Simulation summary

Rb2AgRhBr6 (P-3m1)
functional: r²SCAN+rVV10
calculated Kane energy of the transition across the least direct gap: 0.00 eV

1T-HfTe$_2$ (P$\bar{3}$m1, no. 164)
functional: rev-vdW-DF2
density: 8.04 g/cm³
energy above competing phases: -92 meV/atom
states at Fermi level: 0.30 per eV per atom

PbSnO$_3$ (R$\bar{3}$, no. 148)
functional: HSE06+D3
highest vibration at Γ, without the longitudinal shift, in HSE06: 661 cm⁻¹
share of the strongest infrared line in the strength of all, in HSE06: 39 %
strength of the strongest infrared line in HSE06: 1577 km/mol per formula unit
strength per volume of all the infrared lines in HSE06: 49.82 km/mol per Å³
frequency of the strongest infrared line in HSE06: 453 cm⁻¹

SrSn$_2$O$_3$ (P2$_1$/c, no. 14), temperature: 600, bands: hse06, carriers: holes, doping: 19
functional: strained cells' stresses (r²SCAN+rVV10)
longitudinal modulus, as AMSET was given it: 53 GPa

FePt$_8$ (I4/mmm, no. 139)
functional: DFT (r2SCAN)
lowest plasma frequency of any direction: 6.19 eV
highest plasma frequency of any direction: 6.59 eV
plasma frequency along a: 6.19 eV
plasma frequency along b: 6.19 eV
plasma frequency along c: 6.59 eV
root-mean-square Fermi velocity: 5.26 10⁵ m/s

Gd3CuO6 (P-1)
functional: r²SCANh
calculated band gap: 1.90 eV

W$_2$CuYO$_8$ (P2/c, no. 13)
functional: r²SCAN+rVV10
magnetic moment: 0.00 μB/atom

Mg$_4$Se$_3$S (R3m, no. 160)
functional: r²SCAN+rVV10
calculated band gap: 3.32 eV

La$_2$Zn$_2$O$_5$ (Pnma, no. 62)
functional: DFT (r2SCAN)
density: 6.49 g/cm³
energy above competing phases: 52 meV/atom
cohesive energy: 5.50 eV/atom

InAlO$_3$ (P6$_3$/mmc, no. 194)
functional: DFT (r2SCAN)
density-of-states mass of the electrons: 0.30 mₑ
density-of-states mass of the holes: 6.23 mₑ
electrons' least distance to the next band, among the states near their edge: 1.45 eV
electron mass in the lightest direction: 0.30 mₑ
electron mass in the heaviest direction: 0.31 mₑ
distance from the electrons' edge to the other spin's: 0.00 eV

Ba$_5$Nb$_2$O$_{10}$ (Cmc2$_1$, no. 36), wavelength: 1064
functional: crystal optics for second-harmonic generation (r²SCAN's bands, shifted to HSE06's gap)
walk-off of the best phase-matched direction at 1064 nm: 1.1 degrees
birefringence at 1064 nm: 0.058
shortest phase-matched harmonic: 458 nm

Ba$_4$Ga$_3$Si (Pmm2, no. 25)
functional: DFT (r2SCAN)
bulk modulus: 25 GPa

CoRu$_3$ (P6$_3$/mmc, no. 194)
functional: DFT (LDA)
volume: 12.3 Å³/atom

Lu$_4$MgGe$_4$(121) surface (Pnma, no. 62)
functional: DFT (r2SCAN)
remark: perhaps lowered by a distortion
surface energy: 1.28 J/m2

CdZnSb$_2$ (P2$_1$2$_1$2$_1$, no. 19)
functional: r²SCAN+rVV10
calculated band gap: 0.25 eV

ZrW$_2$O$_8$ (C2/c, no. 15)
functional: r²SCAN, averaged at 300 K, over all directions
mean hole mass: 3.56 mₑ

SrGa$_2$O$_4$ (P6$_3$, no. 173)
functional: DFT (r2SCAN)
volume: 14.4 Å³/atom
experiment: SrGa2O4 (P21/c): volume 14.42 Å³/atom (diffraction)

SrY$_2$Si$_3$O$_{10}$ (P$\bar{1}$, no. 2)
functional: r²SCAN+rVV10
bulk modulus: 88 GPa

Y3Co2Ge3 (Cmcm)
functional: DFT (PBEsol)
bulk modulus: 107 GPa

NiAuBi$_2$ (P$\bar{3}$m1, no. 164)
functional: r²SCAN+rVV10
density: 12.66 g/cm³
cohesive energy: 3.47 eV/atom
states at Fermi level: 0.44 per eV per atom

Ho$_5$CuS$_4$ (I4/m, no. 87), temperature: 300
functional: Boltzmann equation in the hybrid HSE06
mean width of the phonons, as a share of their frequency, at 300 K by the Boltzmann equation in HSE06: 0.42 %
share of the lattice thermal conductivity that is tunnelling between modes at 300 K by the Boltzmann equation in HSE06: 0.36 %

Mg$_2$HgTe$_3$ (Cc, no. 9)
functional: DFT (r2SCAN)
density: 5.11 g/cm³
energy above competing phases: 11 meV/atom
cohesive energy: 2.54 eV/atom

SrAuIn (Pnma, no. 62)
functional: r²SCAN+rVV10
bulk modulus: 59 GPa

δ-HfN
functional: r²SCAN, quasi-harmonic to first order
mean linear thermal expansion at 300 K by r2SCAN: 6.9 10⁻⁶/K
mean linear thermal expansion from 300 to 1000 K by r2SCAN: 8.0 10⁻⁶/K
mean Grüneisen parameter at 300 K by r2SCAN: 1.97
thermal pressure coefficient at 300 K by r2SCAN: 5.70 MPa/K
experiment: linear thermal expansion coefficient 6.9 10⁻⁶/K (cubic B1, 273 to 1273 K)